DFT results

Formula  Space group  System  Method  Remark  Result  measured
AuPd2  Immm  -  PET-OMAD-S (machine-learned potential)  -  average volume per atom 15.3 Å³ per atom  -
CdPb2S3  P-3m1  -  r2SCAN meta-GGA  -  lowest q = 0 optical phonon frequency ν_opt (minus sign if imaginary) 45.61 cm^-1  -
Nb2RuTi2  I4/mmm  -  PET-OMat-S (machine-learned potential)  without LO-TO splitting  top zone-centre optical mode 305 cm^-1  -
S5SeSn2Zr  P3m1  (0001) biaxial strain, ε = -1.6%  SCAN+rVV10  -  average volume per atom 23.0 Å³ per atom  -
FLaS  R-3m  -  DFT (PBEsol)  -  average volume per atom 22.5 Å³ per atom  FLaS (P4/nmm): volume = 18.96 Å³/atom (diffraction)
C4GeSi3Ta2  I-4m2  -4.5% biaxial strain in (110), no Poisson relaxation  r2SCAN meta-GGA  -  D(E) averaged from about 0.2 eV below to about 0.2 eV above E_F 0.522 states/eV per atom; E(ε) − E(0) 72.07 meV per atom; average in-plane stress (tensile positive) -20.54 GPa  -
NaLiAg2HfS4  P-42m  -  r2SCAN meta-GGA  -  low-frequency dielectric constant 6.4  -
K2Li2SnTe4  Fmm2  -  DFT (PBEsol)  doubtful  direction-averaged optical dielectric constant 6.944; orientationally averaged refractive index in the long-wavelength limit 2.635  -